compound	symmetry	case	method	remark	result	experimental value
GaSe2	P1, No. 1	+2.4% axial strain along [100] at fixed cross-section	HSE	-	computed E_g^dir 1.536 eV; hole effective mass m_h* harmonically averaged over directions 0.780 m0	-
ZrGe2 (zirconium digermanide)	P6222, No. 180	same cell size and shape as TiGe2	OFR2	-	DOS within ~0.2 eV of E_F 0.390 states/eV per atom	-
Ta6GaSi	P-6m2, No. 187	-	r²SCAN	-	DOS within ~0.2 eV of E_F 1.088 states/eV per atom	-
Fe3Co	P2/m, No. 10	-	LDA (VWN)	-	total magnetic moment per atom 2.2 μB per atom	Fe0.75Co0.25 (alloy, Im-3m): saturation moment per atom = 2.45 μB (magnetization)
Hg2Zn5S4Se3	R3m, No. 160	-	HSE	-	computed E_g^dir 0.863 eV	-
C14H4S12	P-1, No. 2	-	MACE-MPA-0 (machine-learned potential)	doubtful: it includes the strain energy of another functional's geometry	formation energy per atom 0.2 eV/atom	-
Ru2IrO6	P-3m1, No. 164	-	MACE-MPA-0 (machine-learned potential)	-	G_Hill 119.0 GPa; polycrystalline Young's modulus (Hill) 316.9 GPa; c11 460.7 GPa; c12 218.9 GPa; c13 260.3 GPa; c33 433.1 GPa	-
Hf3Rh5	Pbam	-	PET-OMAD-S (machine-learned potential)	-	formation energy per atom -0.9 eV/atom	-